DFT results

DD-RSH-CAM run on cubic Pb₂HfSrO₆ in F4̄3m, No. 216, with the lattice vectors of CaHfPb₂O₆ finished: calculated minimum direct energy gap = 5.202 eV, median energy of optical transitions = 9.515 eV
r2SCAN+rVV10 run on tetragonal Fe₅ZrSc₄ in P4/mmm, No. 123 finished: net magnetic moment μ = 0.72 Bohr magnetons per atom
PET-OMAD-S (machine-learned potential) run on monoclinic SnPd₂Ag₃ in C2, No. 5, external pressure of 5 GPa finished: mean atomic volume = 16.0 Å³/atom
DFT-LDA run on cubic In₆Mg₂N in Fm3̄m, No. 225 (remark: doubtful) finished: density of states within about 0.2 eV of the Fermi energy = 0.315 states/eV per atom
r2SCAN meta-GGA run on B5N2PAs2 in R3m finished: E_form = -0.08 eV/atom
r2SCAN+SOC run on Nb6Mg3Ag in Amm2, on the lattice of Nb6AgHg3 finished: calculated VBM–CBM gap = 0.00 eV
r2SCAN+D4 run on monoclinic Zn₃Ag₇ in C2/m, No. 12, (001)-plane biaxial strain: -2% finished: mean atomic volume = 15.9 Å³/atom
r2SCAN+D3(BJ) run on triclinic C₇H₇IN₂O in P1̄, No. 2 (remark: doubtful) finished: effective mass of electrons = 2.84 m_e
HSE06 hybrid DFT run on tetragonal Mg₂Ca₆CN in P4/mmm, No. 123 finished: density of states within about 0.2 eV of the Fermi energy = 0.660 states/eV per atom
BEEF-vdW run on rhombohedral CrCaBr₆ in R3̄, No. 148 finished: net magnetic moment μ = 0.25 Bohr magnetons per atom
GGA-PBEsol run on trigonal RuAgNaCl₆ in P312, No. 149 finished: maximum spin magnetic moment on a single atom = 1.154 μ_B
HSE06 hybrid DFT run on trigonal Cd₃Ni₉CN₂ in P3̄m1, No. 164 finished: calculated VBM–CBM gap = 0.00 eV
r2SCAN meta-GGA run on tetragonal GaAlRe₂Si₂ in I4̄m2, No. 119 (remark: doubtful) finished: hole effective mass (harmonic mean over directions) = 0.249 m_e
MACE-MPA-0 (machine-learned potential) run on rhombohedral Fe₂AsCl in R3m, No. 160 finished: lowest q = 0 optical phonon frequency ν_opt (minus sign if imaginary) = 68.62 cm-1
MACE-MPA-0 (machine-learned potential) run on cubic GaRuPdHf in F4̄3m, No. 216 finished: compression modulus = 178 GPa
PET-OMat-S (machine-learned potential) run on RbLiIrCl6 in P-31c finished: compression modulus = 14 GPa
r2SCAN meta-GGA run on orthorhombic InMn₅ in Cmmm, No. 65, +2% [010] uniaxial strain (remark: doubtful: it relaxed to a cell whose proportions differ from the given one's by over 8%) finished: density of states within about 0.2 eV of the Fermi energy = 0.526 states/eV per atom, electron spin polarization in an energy window around EF = -27.23 %, maximum spin magnetic moment on a single atom = 4.072 μ_B, E_strained − E_unstrained = 1.058 meV/atom, longitudinal stress in uniaxial tension (+) or compression (−) = 1.074 GPa
r2SCAN meta-GGA run on tetragonal Ir₃Co₁₃ in P4/mmm, No. 123 finished: mass density = 11.72 g/cm^3, mean nearest-neighbor separation = 2.462 Å, cell parameter a = 5.757 Å, c = 5.738 Å, Co-site bond distance averaged over the first neighbor shell = 2.609 Å
r2SCAN meta-GGA run on tetragonal Pd₄MnTiHf₆ in I4mm, No. 107, [110]–[001] shear strain: +1.5% (remark: not the ground state; doubtful) finished: density of states within about 0.4 eV of the Fermi energy = 0.689 states/eV per atom, electron spin polarization in an energy window around EF = 6.28 %, maximum spin magnetic moment on a single atom = 3.670 μ_B
SevenNet-0 (machine-learned potential) run on CdAc2O4 in I4/mmm, on the lattice of MgAc2O4 finished: G_Hill = 50.23 GPa, Hill-averaged Young's modulus = 137.3 GPa, C11 = 338.5 GPa, C12 = 118.3 GPa, C13 = 95.25 GPa, C33 = 269.3 GPa
MACE-MPA-0 (machine-learned potential) run on rhombohedral Cr₂VRu₂N₅ in R3m, No. 160 finished: lowest q = 0 optical phonon frequency ν_opt (minus sign if imaginary) = -102.6 cm-1
PET-OMAD-S (machine-learned potential) run on hexagonal AlBaBO₃F₂ in P6₃/m, No. 176 finished: mean atomic volume = 12.0 Å³/atom [lab value: volume 12.12 Å³/atom (diffraction)]
HSE06 hybrid DFT run on hexagonal Ni₆HfGe₆ in P6/mmm, No. 191 finished: density of states within about 0.4 eV of the Fermi energy = 0.388 states/eV per atom, G_Hill = 63.86 GPa, Hill-averaged Young's modulus = 170.0 GPa, C11 = 222.9 GPa, C12 = 134.1 GPa, C13 = 104.8 GPa
SevenNet-0 (machine-learned potential) run on orthorhombic Bi₂MgSr₂ in Cmc2₁, No. 36 finished: mean atomic volume = 36.3 Å³/atom
SOGGA run on Mn5FeCo4 in P4/mmm finished: density of states within about 0.2 eV of the Fermi energy = 0.942 states/eV per atom, electron spin polarization in an energy window around EF = 80.12 %, maximum spin magnetic moment on a single atom = 2.735 μ_B
HSE06 hybrid DFT run on cubic SnRuLa₃ in Pm3̄m, No. 221 finished: calculated VBM–CBM gap = 0.00 eV
rSCAN run on MgBe3Se4 in P-43m, +3% biaxial strain in the (001) plane, other dimensions held finished: effective mass of electrons = 0.43 m_e
r2SCAN+SOC run on triclinic MoNb₂TaC₄ in P1̄, No. 2, C2/m ordered phase finished: density of states within about 0.4 eV of the Fermi energy = 0.348 states/eV per atom
HSE06 hybrid DFT run on Ag4Au5Zn in P2/m, -0.5% uniaxial strain along [100] finished: mean atomic volume = 17.3 Å³/atom
GGA-PBEsol run on Sr2CoPt3Si4 in P-4m2 finished: lowest q = 0 optical phonon frequency ν_opt (minus sign if imaginary) = 71.93 cm-1
r2SCAN+D3(BJ) run on hexagonal Al₃InS₄ in P6₃mc, No. 186, (0001)-plane biaxial strain: +1% finished: E_strained − E_unstrained = 1.830 meV/atom, mean in-plane normal stress in the tension-positive convention = 1.319 GPa
PET-MAD-S 1.6 (machine-learned potential) run on NaCaYF6 in P3 (remark: without LO-TO splitting) finished: maximum zone-center phonon frequency (no LO-TO splitting) = 434 cm-1